DFT results

Q: What does rev-vdW-DF2 give for trigonal WSTe (P3̄m1, #164)?
A: The lattice constant a is 3.354 Å, the lattice constant c is 13.32 Å, the density is 8.791 g/cm³, the mean distance to the nearest neighbour is 2.538 Å and the mean spacing of the layers is 6.659 Å.

Q: What does DFT-LDA give for a two-dimensional crystal of monoclinic ordered Sn₀.₅Si₀.₅STe (Pm, #6) (1 layer thick)?
A: The cleavage energy is 0.21 J/m².

Q: What does DFT-LDA give for SnGeSe2 (Pmc21)?
A: The calculated band gap is 0.53 eV.

Q: What does GGA-PBEsol give for Mn substituting for Fe in FeGa3 (P42/mnm) (25% Mn)?
A: The lattice constant a is 6.195 Å, the lattice constant c is 6.547 Å, the mean distance from the doped site to its 9 nearest neighbours is 2.454 Å and the change in volume per atom is 0.800 %.

Q: What does HSE give for orthorhombic ordered Mg₀.₂Cd₀.₂Hg₀.₆S (Imm2, #44)?
A: The calculated widest gap near the Fermi level is 1.347 eV and the calculated gap between filled and empty levels is 1.347 eV.

Task: estimate the DFT-LDA result for a (001) slab of ferrite (Fe) (14.2 Å thick film).
Answer: work function 3.80 eV
Measurements on it find a work function of 4.67 eV ((001) face).

Q: What does r²SCAN+SOC give for a neutral In-site vacancy (V(In)) (12-fold site) in tetragonal AuIn₄ (I4/mmm, #139) (25-atom simulation cell)?
A: The density of states within about 0.4 eV of the Fermi level is 0.403 states/eV per atom.

Task: estimate the GGA-PBEsol result for a (110)-oriented slab of ScRu (approx. thickness 9 Å, Al instead of the outermost Sc).
Answer: work function 4.67 eV

Task: estimate the HSE06@PBE result for a (0001) slab of rhombohedral InGaO₃ (R3̄, #148) (19.1 Å thick film).
Answer: electron affinity 4.39 eV

Q: What does PET-OMat-S+D3(BJ) (machine-learned potential) give for a two-dimensional crystal of monoclinic BiSbSTe₂ (C2/m, #12) (2 monolayers)?
A: The cleavage energy is 0.36 J/m².

Q: What does SevenNet-0 (machine-learned potential) give for a (112̄0) slab of trigonal BeZn₂SSe₂ (P3m1, #156) (9.5 Å thick film)?
A: The surface energy is 0.17 J/m².

Q: What does GGA-PBEsol give for monoclinic ordered BiSbS₁.₅Te₁.₅ (Cm, #8) (remark: without LO-TO splitting)?
A: The top optical phonon is 236 cm⁻¹.

Q: What does PET-MAD-S 1.6 (machine-learned potential) give for Na4TlCl4Br (C2/m)?
A: The volume is 24.9 Å³ per atom.

Task: estimate the PBE0 result for Rb2BrI (P4/mmm).
Answer: calculated widest gap near the Fermi level 5.841 eV and calculated gap between filled and empty levels 5.841 eV

Task: estimate the r²SCAN result for Nb replacing Mo (Nb(Mo)) (site 2 of 2) in hexagonal TiMo₃S₈ (P6̄m2, #187) (dopant: Nb, 16.7%).
Answer: density of states within about 0.4 eV of the Fermi level 0.212 states/eV per atom

Q: What does r²SCAN give for the (0001) surface of SnO2 (P3221) (14.6 Å film)?
A: The ionization potential is 7.68 eV.
As measured, SnO2 (rutile, P42/mnm) has an ionisation energy of 8.5 eV.

Task: estimate the rSCAN result for a neutral Ga-site vacancy (V(Ga)) (next to 1 As, 1 P and 2 Sb) in triclinic Ga₇P₄As₂Sb (P1, #1) (28-atom simulation cell).
Answer: calculated widest gap near the Fermi level 0.283 eV and calculated gap between filled and empty levels 0.000 eV

Q: What does GFN1-xTB (tight binding) give for a neutral S-site vacancy (V(S)) (site 2 of 3) in trigonal ordered NbS₁.₅Se₀.₅ (P3m1, #156) (24-atom simulation cell)?
A: The density of states within about 0.4 eV of the Fermi level is 0.950 states/eV per atom.

Q: What does PBE+D3(BJ) give for monoclinic ordered PtS₀.₅Se₁.₂₅Te₀.₂₅ (Cm, #8)?
A: The energy of formation is -0.38 eV per atom.

Task: estimate the GGA-PBEsol result for a neutral As antisite on the Ga site (As(Ga)) in rhombohedral ordered In₀.₇₅Ga₀.₂₅P₀.₂₅As₀.₇₅ (R3m, #160) (32-atom simulation cell, with respect to the elemental phases).
Answer: defect formation energy 1.49 eV

Q: What does GGA-PBEsol give for the (001) surface of rutile MoO2 (P42/mnm) (7.9 Å film) (remark: doubtful: the cells may differ in a second way, such as a distortion that only some of them made, so their differences needn't come from the stated change)?
A: The net moment is 0.00 μB per atom.

Q: What does DFT-LDA give for the (111) surface of L12 TiPt3 (Pm-3m) (9.0 Å film) (remark: doubtful: it includes the strain energy of another functional's geometry)?
A: The surface energy is 2.18 J/m².

Task: estimate the DFT-LDA result for I replacing Se (I(Se)) in a sheet of GaSe (1 out of 18) (remark: doubtful).
Answer: work function 4.18 eV

Q: What does GGA-PBE give for the (010) surface of MgSn2O3 (P21/m) (6.0 Å film)?
A: The mean distance to the nearest neighbour is 2.069 Å, the distance between the film's outermost nuclei is 4.161 Å and the shortest distance between two atoms is 1.951 Å.